DFT results

CsBrF2 (Pnnm), +0.5% biaxial strain in the (010) plane; GW (G0W0@HSE06); computed Eg^dir: 8.205 eV
Ga7AlS8 (P3m1); LDA; computed Eg^dir: 1.566 eV
BiMoN₃ (Cmcm, orthorhombic); M06-SX; computed Eg^dir: 2.162 eV
In₇AlP₈ (F4̄3m, cubic), on the lattice of In7AlAs8; GW (G0W0@r2SCAN); computed Eg^dir: 0.929 eV
α-divanadium pentoxide (Pmmn, orthorhombic), +1.5% biaxial strain in the (100) plane; HSE06; computed Eg^dir: 3.816 eV [experimental value: unstrained V2O5 (Pmmn): smallest direct gap 2.3 eV (powder, diffuse reflectance)]
CaZnP (C2/m, monoclinic), +1% uniaxial strain along [010]; r2SCAN; computed Eg^dir: 0.997 eV
Cs₂ZnPbCl₆ (Fm3̄m, cubic); HSE06; computed Eg^dir: 4.341 eV
CdBe₄S₂Se₃ (R3m, rhombohedral); HSE06; computed Eg^dir: 3.316 eV
BaPtSe6 (P-1); HSEsol; computed Eg^dir: 1.353 eV
Na₂In₂S₃Te (C2, monoclinic); HSE06; computed Eg^dir: 2.753 eV
K₂HgSiSe₄ (I4̄2m, tetragonal), +2.4% uniaxial strain along [001], other dimensions held; r2SCAN; computed Eg^dir: 2.163 eV
Li4SrAs2 (R-3m); SCAN0; computed Eg^dir: 3.078 eV